According to r²SCAN, KLa2NbO6 [C2/m, No. 12] ((001) plane strained biaxially by +1%) has a lowest Γ-point phonon frequency excluding acoustic modes (imaginary reported as negative) of 89.46 1/cm. According to HISS+SOC, BeSiSb2 [I-42d, No. 122] has a calculated band gap of 0.93 eV. In experiments on unstrained GaSe (4-layer polytype, P63mc), a = 3.755, c = 31.99 Å (crystal structure determination). In experiments on unstrained GaSe (phase not stated), the density is 5 g/cm³. According to r2SCAN+D3(BJ), delta-gallium(II) selenide [P6_3mc, No. 186] (uniaxial strain ε = -1% along [11-20]) has an a-axis lattice constant of 3.752 Å, a lattice constant c of 32.26 Å, a crystallographic density D_x of 5.054 g/cc, an average nearest-neighbor distance of 2.439 Å, a shortest Ga nearest-neighbour distance of 2.429 Å and a largest Ga–ligand distance in the first coordination shell of 2.456 Å. At the r²SCAN level, ScCdNi4 [F-43m, No. 216] (uniaxial strain ε = +1% along [001]) (remark: without LO-TO splitting) shows an ω_max(Γ) of 341 1/cm. Measurements on unstrained Pt (Fm-3m) find a volume of 15.08 Å³/atom (diffraction). At the SCAN+rVV10 level, Pt (platinum) (uniaxial strain ε = +3% along [111]) shows a volume of 14.8 Å^3/atom. According to GGA-PBEsol, rhombohedral potassium niobium oxide has a calculated band gap of 2.12 eV. At the WC level, Sc3RuAg2 [P4/mmm, No. 123] (uniaxial strain ∥ [001]: +2%, transverse dimensions constant) shows a N(E) within ~0.2 eV of E_F of 0.741 states/eV per atom. At the r²SCAN level, BaMgOPo [P6_3mc, No. 186] ((0001) plane strained biaxially by +1%) shows a strain energy of 1.505 meV/atom and a mean biaxial stress (tension positive) of 0.838 GPa. According to GGA-PBEsol, MgAuZn2 [I-4m2] (remark: without LO-TO splitting) has an ω_max(Γ) of 265 1/cm. At the HSE level, CaPbSO6 [P312, No. 149] shows a volume of 12.3 Å^3/atom. At the HSE level, HfNb2Mo3 [Cmmm, No. 65] (remark: without LO-TO splitting) shows an ω_max(Γ) of 232 1/cm. At the HSE level, TaW5 [Cmmm, No. 65] (uniaxial strain ε = -3.6% along [001]) shows a volume of 15.9 Å^3/atom.